Simulation summary

Cs2Cd3Te4 in Ibam by vdW-DF2 → formation energy per atom -0.8 eV atom⁻¹
orthorhombic YF3 in Pnma by MS2 → formation energy per atom -4.1 eV atom⁻¹; vs measured: formation enthalpy -1718.8 kJ/mol (298 K)
B2 TmCd by rev-vdW-DF2 → formation energy per atom -0.3 eV atom⁻¹
roquesite (copper indium sulfide) by vdW-DF-cx → formation energy per atom -0.5 eV atom⁻¹; vs measured: formation enthalpy -221.7 kJ/mol
cubic mercury telluride in F-43m by PBEsol → formation energy per atom -0.1 eV atom⁻¹; vs measured: formation enthalpy -33.89 kJ/mol
MoSi2-type Hf2Cu by LDA → formation energy per atom -0.2 eV atom⁻¹
NaCeP2Se6 in P21/c by PBE → formation energy per atom -0.8 eV atom⁻¹
potassium ytterbium tungstate (KYbW2O8) in C2/c by rVV10 → formation energy per atom -2.6 eV atom⁻¹
SmScO3 in Pnma by r²SCANh → formation energy per atom -3.9 eV atom⁻¹
α-SnO in P4/nmm by MACE-MPA-0 (a learned potential that was trained on PBE), at its own relaxed structure and not DFT's → formation energy per atom -1.2 eV atom⁻¹; vs measured: formation enthalpy -286 kJ/mol (tetragonal)
Fe4O5 in Cmcm by r²SCAN+D4 → formation energy per atom -1.6 eV atom⁻¹
Ba3ThSe7 (barium thorium selenide) in Imm2 by r²SCAN+rVV10 → formation energy per atom -1.9 eV atom⁻¹
C15 ErPt2 by LDA → formation energy per atom -1.1 eV atom⁻¹; vs measured: formation enthalpy -323.3 kJ/mol (powder, direct synthesis calorimetry)
demicheleite-(Cl) (bismuth sulfochloride) in Pnma by r2SCAN → formation energy per atom -0.8 eV atom⁻¹; vs measured: formation enthalpy -208 kJ/mol (give or take 0.023, at 298 K, from decomposition pressures)
La2O2Te in I4/mmm by revPBE+D3 → formation energy per atom -3.0 eV atom⁻¹
Nb-Ga compound Nb5Ga3 in I4/mcm, single point on the r2SCAN geometry by RPA → formation energy per atom -0.4 eV atom⁻¹; vs measured: formation enthalpy -212 kJ/mol (give or take 0.018, by direct synthesis calorimetry)